{"formula": "Ti2Ga", "sg": "P63/mmc, No. 194", "xc": "DFT-PBEsol", "formation energy per atom [eV per atom]": -0.45, "experimental value": "formation enthalpy -117 kJ/mol (give or take 0.015, by high-temperature direct synthesis calorimetry)"}
{"formula": "ZnPS3", "sg": "C2/m, No. 12", "case": "2D form, 1 ML", "xc": "PBE+D3(BJ)", "CBM effective mass [mₑ]": 0.26}